With r2SCAN+SOC, we obtain for SrAuAg(110) (Pnma, no. 62) (6.0 Å film) a work function of 3.44 eV.
With SCAN, we obtain for TaSiGe (P3112) a density of states within about 0.4 eV of the Fermi level of 0.298 states/eV per atom and an energy of mixing from TaSi2 and TaGe2 in the P6422 structure of 22.90 meV/atom.
With vdW-DF3-opt2, we obtain for ZrTiGe2O8 (I-4) a volume of 10.1 Å³/atom.
Calculations on a substitutional As impurity at the Al site (As_{Al}) in tetragonal Pt3Al (P4/mbm, no. 127) (1 in 8) with SevenNet-l3i5 (machine-learned potential) yield a substitution energy of 2.45 eV.
Calculations on a substitutional Bi impurity at the As site (Bi_{As}) in SC16 gallium(III) arsenide (1 in 16) with revTPSS (remark: doubtful: it includes the strain energy of another functional's geometry) yield a substitution energy of 0.98 eV.
With DFT (PBEsol), we obtain for a substitutional Ga impurity at the Sc site (Ga_{Sc}) (site 2 of 2) in Sc2AlN3 (Pmmn, no. 59) (1 in 16) a substitution energy of 3.89 eV.
With DFT (r2SCAN), we obtain for the (100) surface of Rb2AsOF5 (I4mm) (5.9 Å film) a surface energy of 0.18 J/m2.
With hybrid DFT (HSE06), we obtain for the neutral Cu vacancy (V_{Cu}) (site 2 of 2) in Cu6ZnGa (P-6m2, no. 187) (24-atom cell, from the pure elements) (remark: doubtful: it includes the strain energy of another functional's geometry) a defect formation energy of 0.74 eV.
With DFT (r2SCAN), we obtain for SrCoAsO6(11-20) (P312, no. 149) (9.7 Å film) a computed band gap of 0.59 eV.
Calculations on PbVO3Cl(001) (Pnma, no. 62) (10.7 Å film) with hybrid DFT (HSE06) yield a computed smallest direct gap of 3.223 eV. In the lab, bulk PbVO3Cl (Pnma) shows a band gap of 2.25 eV (powder, diffuse reflectance).
Calculations on InGaAl2BSb5 (Cm) with DFT-LDA (remark: doubtful: it includes the strain energy of another functional's geometry) yield an energy of mixing from InGaAl3Sb5 and InGaB3Sb5 in the Cm structure of 34.58 meV/atom.
Calculations on a substitutional Cd impurity at the Hf site (Cd_{Hf}) in AlB2-type hafnium diboride (P6/mmm, no. 191) (1 in 8) with DFT (PBEsol) yield a substitution energy of 6.05 eV.
With hybrid DFT (HSE06), we obtain for yttrium oxyorthogermanate (C2/c, no. 15) a computed widest gap near the Fermi level of 5.867 eV and a computed gap between filled and empty levels of 5.867 eV.
With SevenNet-0+D3(BJ) (machine-learned potential), we obtain for the neutral O vacancy (V_{O}) (3-fold site) in bismuth orthotantalate (Pnc2, no. 30) (24-atom cell, from the pure elements) a defect formation energy of 4.91 eV.
With DFT (PBEsol), we obtain for a neutral S vacancy (next to 1 Hg and 3 Zn) in CdHg2ZnS4 (R3m) (32-atom cell, from the pure elements) a defect formation energy of 2.13 eV.
With hybrid DFT (HSE06), we obtain for beta-silver tetraiodocadmate (I-42m, no. 121) a mean electron mass of 0.28 m_e.
With HSE12s, we obtain for a substitutional vanadium impurity at the Nb site in Nb2MoNi (P4/mmm, no. 123) (1 in 16) a density of states within about 0.4 eV of the Fermi level of 0.595 states/eV per atom.
With DFT (r2SCAN), we obtain for In6NPAs4 (Pm, no. 6) a lattice constant a of 5.828 Å, a lattice constant b of 4.156 Å and a lattice constant c of 12.62 Å.
With r2SCAN+SOC, we obtain for a substitutional Cl impurity at the Se site (Cl_{Se}) in ordered BaSe0.5Te0.5 (Pmmn, no. 59) (1 in 8) (remark: doubtful: it includes the strain energy of another functional's geometry) a substitution energy of 0.20 eV.
With DFT (PBEsol), we obtain for the neutral In vacancy (V_{In}) in CaMgIn (I4/mmm, no. 139) (30-atom cell) a density of states within about 0.4 eV of the Fermi level of 0.657 states/eV per atom.
Calculations on NaGaSi(11-20) (P6_3/mmc, no. 194) (4.1 Å film) with DFT (PBEsol) yield a surface energy of 0.85 J/m2.
With PET-OMat-S (machine-learned potential), we obtain for Fe13CoIr2 (P4/mmm, no. 123) a volume of 12.1 Å³/atom.
With r2SCAN+SOC, we obtain for neutral interstitial C (C_{i}) in MgPt2Ga (P6_3/mmc, no. 194) (32-atom cell, from the pure elements) (remark: doubtful: it includes the strain energy of another functional's geometry) a defect formation energy of 2.67 eV.
With SOGGA11, we obtain for a neutral Ti-on-Au antisite defect (Ti_{Au}) in TiAu2Sn (P4/mmm, no. 123) (32-atom cell) a density of states within about 0.4 eV of the Fermi level of 0.731 states/eV per atom.
With hybrid DFT (HSE06), we obtain for a substitutional Cl impurity at the S site (Cl_{S}) in ordered Mg0.5Zn0.5S (P-4m2, no. 115) (under +1.5% of biaxial strain in the (001) plane, 1 in 16) (remark: doubtful: the k-mesh, or the interpolation on it, may be too coarse) a computed widest gap near the Fermi level of 3.626 eV.
With r2SCAN+SOC, we obtain for Hf3In4(100) (P4/mbm, no. 127) (15.2 Å film) a work function of 3.84 eV.
With DFT (r2SCAN), we obtain for a substitutional Na impurity at the Cd site (Na_{Cd}) (site 3 of 3) in CuCd6InO8 (P-42m, no. 111) (1 in 12) a substitution energy of -0.63 eV.
Calculations on a substitutional Ir impurity at the vanadium site (Ir_{V}) in cubic hafnium vanadate (Pa-3, no. 205) (1 in 8) with HISS yield a computed widest gap near the Fermi level of 3.069 eV and a computed gap between filled and empty levels of 3.069 eV.
With DFT (r2SCAN), we obtain for Al2Ga3NP4 (C2, no. 5) an energy of formation of -0.63 eV/atom.
With DFT (r2SCAN), we obtain for a substitutional In impurity at the Si site (In_{Si}) (6-fold site) in Sn2GeSi3N8 (C2/m, no. 12) (1 in 6) a lattice constant a of 10.29 Å, a lattice constant b of 5.949 Å, a lattice constant c of 5.925 Å, a mean distance from the doped site to its 6 nearest neighbours of 2.202 Å and a change in volume per atom of 3.982 %.
Calculations on Hf3Zr3GaBi2(10-10) (P-62m, no. 189) (13.2 Å film) with DFT (r2SCAN) yield a work function of 3.64 eV.
Calculations on In6P5As (C2, no. 5) with DFT (PBEsol) yield a longitudinal speed of sound in a polycrystal of 4.656 km/s, a transverse speed of sound in a polycrystal of 2.522 km/s and an elastic Debye temperature of 283.5 K.